First-principles data

| formula | symmetry | system | experiment | theory | remark | result |
|---|---|---|---|---|---|---|
| marcasite-type RuAs2 | Pnnm | Mn substituting for Ru, 1 in 8 | - | PET-OMat-S+D3(BJ) (machine-learned potential) | - | substitution energy 0.48 eV |
| W<sub>3</sub>Se<sub>4</sub>S<sub>2</sub> | - | 2D sheet | - | LDA | - | highest zone-centre vibration of the computed cell 400.9 cm⁻¹ |
| ilmenite CdSnO3 | R-3 | (11-20) surface, 5.5 Å film | - | PBEsol | - | mean distance to the nearest neighbour 2.052 Å; distance between the film's outermost nuclei 4.620 Å; shortest distance between two atoms 1.994 Å |
| SrInAl2Sb | P3m1 | (11-20) surface, 4.5 Å film | - | PBEsol | - | electron affinity 3.47 eV |
| NbNiSi | P4<sub>2</sub>/mmc, tetragonal | - | - | MACE-MPA-0 (machine-learned potential) | - | lowest optical phonon at the zone centre (negative if imaginary) 12.99 cm⁻¹ |
| Sc<sub>3</sub>Ta<sub>3</sub>AlGaN<sub>2</sub> | Amm2, orthorhombic | - | - | PBEsol | - | formation energy -0.89 eV/atom |
| AgCuAl<sub>3</sub> | P3m1, trigonal | - | - | PBEsol | - | lowest optical phonon at the zone centre (negative if imaginary) 94.31 cm⁻¹ |
| ordered Ga<sub>0.75</sub>Al<sub>0.25</sub>N | P3m1, trigonal | point defect Vac<sub>Ga</sub> (q = 0) (site 3 of 3), 32-atom host supercell, chemical potentials taken from the elemental phases | - | SevenNet-l3i5 (machine-learned potential) | - | formation energy 7.07 eV |
| VRuN | I-4m2, tetragonal | (100) face, 8.1-Å-thick slab | - | r²SCAN | - | work function 4.18 eV |
| scheelite-type yttrium arsenate | - | (001) face, 8.4-Å-thick slab | - | r²SCAN | - | mean distance to the nearest neighbour 1.803 Å; distance between the film's outermost nuclei 7.402 Å; shortest distance between two atoms 1.693 Å |
| AlIn2Ga2P5 | I-4m2 | - | - | HSE06 | doubtful: it includes the strain energy of another functional's geometry | energy of mixing from In3Ga2P5 and Al3Ga2P5 in the I-4m2 structure 7.335 meV/atom |
| Fe<sub>2</sub>CoPd | P4/mmm, tetragonal | (110) face, 7.8-Å-thick slab | - | PBE | doubtful: differences from other cells or methods may come from unequal k-meshes, smearings or other settings | largest spin moment on one atom 3.025 μB |
| ordered Ta<sub>0.5</sub>Nb<sub>0.5</sub>N | Imm2, orthorhombic | point defect C<sub>N</sub> (next to 4 Nb and 2 Ta), 1 out of 16 | - | PBE | - | substitution energy 1.50 eV |
| ordered Mg<sub>0.2</sub>Zn<sub>0.8</sub>O | I4/mmm, tetragonal | (110) face, 8.5-Å-thick slab | Mg0.2Zn0.8O (P63mc): electron affinity 3.7 eV (film, UPS and UV-vis Tauc gap) | B3LYP | - | electron affinity 2.87 eV |
| PdPt<sub>2</sub>Co<sub>3</sub>O<sub>6</sub> | C2/m, monoclinic | (010) face, 8.4-Å-thick slab | - | PBEsol | - | density of states within about 0.2 eV of the Fermi level 0.517 states/eV per atom; spin polarisation near the Fermi level -20.70 %; largest spin moment on one atom 1.481 μB |
| m-zirconium oxide | - | (010) face, 10.5-Å-thick slab | - | HSE06@PBE | - | ionization potential 4.84 eV |